Computed values

## Cd5SeTe4 in I-4m2
TPSS results
theoretical band gap: 0.78 eV
experiment: Cd5SeTe4 (alloy, F-43m): band gap 1.43 eV (photoluminescence)

## PbBi₂O₆ in P-31m, #162
M11 results
theoretical band gap: 5.89 eV
experiment: optical gap 1.92 eV (PbSb2O6 type, diffuse reflectance)